Simulation summary

Within SevenNet-l3i5 (machine-learned potential), Al2Cu2Pt (R3m) is found to have a Hill shear modulus of 48.39 GPa, a Young's modulus (Voigt–Reuss–Hill average) of 131.0 GPa, a C11 of 218.3 GPa, a C12 of 129.6 GPa, a C13 of 100.9 GPa and a C33 of 243.9 GPa. TaGaC2 (P6_3mc) was studied in GW (G0W0@PBE), where its computed Eg^dir equals 1.483 eV. CSi7 (R3m) was studied in PET-OMAD-S (machine-learned potential), where its enthalpy of formation equals 0.20 eV per atom. PbNaLi2 (Fm-3m) was studied in GGA-PBEsol, where its electronic DOS in a window of about ±0.2 eV centered on the Fermi energy equals 0.420 states/eV per atom, its average band velocity magnitude at EF equals 6.497 10⁵ m/s, its Hill shear modulus equals 16.10 GPa, its Young's modulus (Voigt–Reuss–Hill average) equals 39.42 GPa, its C11 equals 35.80 GPa and its C12 equals 17.82 GPa. Ag2Na (Fd-3m) was studied in SevenNet-l3i5 (machine-learned potential), where its mean atomic volume equals 21.8 Å³/atom. When it is measured, the volume is 20.72 Å³/atom (diffraction). rutile TiO2 (P42/mnm) (-0.5% biaxial strain in the (001) plane) was studied in revPBE (remark: without LO-TO splitting), where its highest optical phonon frequency at Γ equals 764 1/cm. Experimentally, unstrained TiO2 (rutile, P42/mnm) has a highest zone-centre phonon of 826 cm⁻¹ (Raman). ordered MgGe0.5Sn0.5O3 (Cc) (under biaxial strain of +1.5% in the (100) plane) was studied in HSE, where its computed Eg^dir equals 3.961 eV. Within LDA (VWN), C15 CaNi2 (Fd-3m) (at 1.5 GPa) is found to have a computed band gap of 0.00 eV. Measurements on CaNi2 (Fd-3m) at ambient pressure find a band gap of 0 eV (a metal, no gap). SnGeSb4Se8 (Cm) (+1.5% uniaxial strain along [100]) was studied in PET-MAD-S 1.6 (machine-learned potential), where its mean atomic volume equals 29.2 Å³/atom. Within SevenNet-l3i5 (machine-learned potential), nickel germanide (NiGe) (F-43m) is found to have a total energy with respect to the Pnma structure of 564.7 meV per atom. AlAg (Cmmm) (under 5 GPa pressure) was studied in PET-OMAD-S (machine-learned potential), where its mean atomic volume equals 15.7 Å³/atom. In experiments on AlAg (R-3m) at ambient pressure, the volume is 17.18 Å³/atom (diffraction). Within r²SCAN+rVV10, NbSeTe (P6_3mc) is found to have an enthalpy of formation of -0.75 eV per atom. Within r²SCAN, Hf2ZrSiO8 (Pm) is found to have an enthalpy of formation of -3.49 eV per atom. Within GGA-PBE, simple cubic tin is found to have a mean atomic volume of 29.2 Å³/atom. In the lab, Sn (I41/amd) shows a volume of 27.06 Å³/atom (298 K, diffraction). Ti3VSi4 (Pmmm) (-2.4% uniaxial strain along [100]) was studied in GGA-PBEsol, where its lattice parameter along the a axis equals 3.417 Å, its unit cell dimension b equals 4.210 Å, its lattice constant c equals 7.599 Å, its ρ equals 4.662 g/cm³, its mean nearest-neighbour distance equals 2.542 Å and its shortest Si nearest-neighbour distance equals 2.522 Å. Within PET-MAD-S 1.6 (machine-learned potential), Al2GaP3 (I-4m2) (in the GaAl2As3 lattice) is found to have a bulk modulus B0 of 51 GPa. Within GGA-PBEsol, ordered InP0.25As0.75 (P-43m) (uniaxially strained by +1.6% along [111], zero transverse strain) is found to have a lowest zone-center optical phonon frequency (negative if imaginary) of 51.68 1/cm. SnCdSiGeO7 (P1) was studied in r²SCAN, where its mean atomic volume equals 12.5 Å³/atom. Within GGA-PBEsol, Ni2PtCo2 (R3m) (under biaxial strain of +1.2% in the (11-20) plane) is found to have a lattice parameter along the a axis of 2.587 Å, a lattice constant c of 30.92 Å, a ρ of 12.08 g/cm³, a mean nearest-neighbour distance of 2.467 Å, a shortest Ni nearest-neighbour distance of 2.464 Å and a maximum distance from Ni to its first-shell neighbors of 2.677 Å. MgZnO2 (P3m1) was studied in GGA-PBEsol, where its computed band gap equals 1.48 eV. In the lab, Mg0.5Zn0.5O (alloy) shows a band gap of 4.5 eV (film, metastable solid solution). Ti2YKO6 (Amm2) was studied in GGA-PBE, where its ρ equals 4.375 g/cm³, its mean nearest-neighbour distance equals 2.014 Å, its lattice parameter along the a axis equals 7.751 Å, its unit cell dimension b equals 5.541 Å, its lattice constant c equals 5.652 Å and its average distance from the Y site to its 12 nearest neighbors equals 2.697 Å. ordered W0.75Mo0.25S1.5Te0.5 (Pm) was studied in PET-OMAD-S+D3(BJ) (machine-learned potential), where its mean atomic volume equals 18.3 Å³/atom. Within DFT-LDA, tantalum pentoxide (Ta2O5) (I4/mmm) is found to have a computed Eg^dir of 1.586 eV. Experimentally, Ta2O5 (Amm2) has a band gap of 4.0 eV (powder, diffuse reflectance). A freestanding sheet of GeSb2S2Te2 (-1.6% equibiaxial in-plane strain) was studied in HSE06@PBE (remark: doubtful), where its electron affinity χ equals 5.19 eV. fcc tungsten was studied in LDA (VWN), where its electronic DOS in a window of about ±0.2 eV centered on the Fermi energy equals 1.308 states/eV per atom and its average band velocity magnitude at EF equals 4.837 10⁵ m/s. Co3Fe (Pmmm) (uniaxial strain ∥ [010]: +2%) was studied in GGA-PBEsol, where its maximum distance from Fe to its first-shell neighbors equals 2.488 Å and its ⟨ε⊥⟩ equals -0.736 %. Ga16Rh3Eu4 (P4/mmm) was studied in PBE+U, where its largest atomic spin magnetic moment equals 6.680 μB. Al4Se3S (Cm) was studied in r²SCAN+D3(BJ), where its average distance from the Al site to its 4 nearest neighbors equals 2.448 Å. Within GGA-PBE, 2H-YCuO2 (P63/mmc) (at 3 GPa) (remark: without LO-TO splitting) is found to have a highest optical phonon frequency at Γ of 721 1/cm. ordered Ge0.5Si0.5N (R3m) (under biaxial strain of -1% in the (0001) plane) was studied in MACE-MPA-0+D3(BJ) (machine-learned potential), where its mean atomic volume equals 12.9 Å³/atom. PbAg2AsI (P3m1) (under biaxial strain of +1.5% in the (0001) plane) was studied in GGA-PBEsol, where its ΔE vs. the undeformed cell equals 2.411 meV per atom and its average of the two in-plane principal stresses (tension taken as positive) equals 0.965 GPa. La2GeSiO7 (Cm) was studied in WC, where its mean atomic volume equals 15.1 Å³/atom.